Calculated properties

* C10H8N2S2 (P21/c, monoclinic), at 6 GPa: r2SCAN+rVV10 hole effective mass (harmonic mean over directions) 1.030 mₑ
* Cd2Hg2STe3 (P3m1), +1% biaxial strain in the (0001) plane, other dimensions held: DFT-PBEsol calculated bandgap energy 0.00 eV
* rhombohedral zinc germanate, uniaxially strained by -1% along [0001]: DFT-r2SCAN frequency of the lowest Γ-point optical mode (negative values denote imaginary frequencies) 65.05 cm⁻¹
* CCl3F3Ge (C2/m, monoclinic): HSE06+BSE ground-state direct-exciton binding energy 2.660 eV, lowest dipole-allowed exciton energy 4.064 eV, RI at 589 nm (incl. excitons) 1.679
* CsNbCl6 (cesium hexachloroniobate(V)) (F-43m, cubic): DFT-r2SCAN (remark: doubtful) hole effective mass (harmonic mean over directions) 2.377 mₑ
* Sr2FeMoO6 (strontium ferromolybdate) (P4/mmm, tetragonal): DFT-r2SCAN (remark: doubtful) electronic DOS in a window of about ±0.2 eV centered on the Fermi energy 0.193 states/eV per atom, spin polarization ratio near the Fermi energy -71.75 %, maximum atom-resolved spin moment 4.011 μB
* C34H22S4 (C2/m): rVV10 (remark: doubtful: the cell may not be fully relaxed) unit cell dimension a 10.88 angstrom, lattice parameter b 20.91 angstrom, unit-cell parameter c 5.815 angstrom, conventional unit cell angle β 98.21 degrees [measured: a = 10.868, b = 20.973, c = 5.946 Å (single crystal, 150 K, single-crystal X-ray diffraction, on the paper's own axes)]
* DyCuOSe (P4/nmm, tetragonal), (100) biaxial strain, ε = -0.75%: DFT-r2SCAN maximum atom-resolved spin moment 4.803 μB
* In2Ga3Al2P7 (R3m, rhombohedral): DFT-HSE06 calculated bandgap energy 1.89 eV
* Hf3FeRh2 (P4/mmm, tetragonal): AM05 (remark: doubtful: it includes the strain energy of another functional's geometry) ΔHf -0.67 eV/atom
* SiO2 (silica) (P1, triclinic), uniaxially strained by +1% along [100]: DFT-r2SCAN energy difference ΔE with respect to the unstrained lattice 0.502 meV/atom, σ (uniaxial, tension positive) 1.154 GPa
* Mg3P2O8 (Cmce): B3PW91 calculated bandgap energy 7.38 eV
* Cd2GeO4 (cadmium orthogermanate) (I-42d, tetragonal): SG4 hole effective mass (harmonic mean over directions) 1.557 mₑ
* TaMo2W3Al2 (C2), -1.5% biaxial strain in the (001) plane, other dimensions held: PET-OMat-S (machine-learned potential) energy difference ΔE with respect to the unstrained lattice 12.18 meV/atom, avg. in-plane stress (+ = tension) -8.531 GPa
* In2CuTiS4 (Amm2, orthorhombic): DFT (LDA) calculated bandgap energy 0.00 eV
* Mn2CuAl5 (Amm2, orthorhombic): DFT (LDA) net spin moment 0.49 Bohr magnetons per atom